Formula; Symmetry; Case; Theory; Result; measured
B3 zinc monoxide; -; ε_biax = +1.6% in the (110) plane; r2SCAN; volume 12.1 Å3/atom; unstrained ZnO (P63mc): volume 11.80 Å³/atom (diffraction)
BaRuPb₂O₆; R3̄, #148; -; SevenNet-l3i5 (machine-learned potential); "Voigt–Reuss–Hill shear modulus 19.52 GPa; Hill Young's modulus EH 53.79 GPa; elastic stiffness c11 105.5 GPa; elastic stiffness c12 78.53 GPa; elastic stiffness c13 46.72 GPa; elastic stiffness c33 109.4 GPa"; -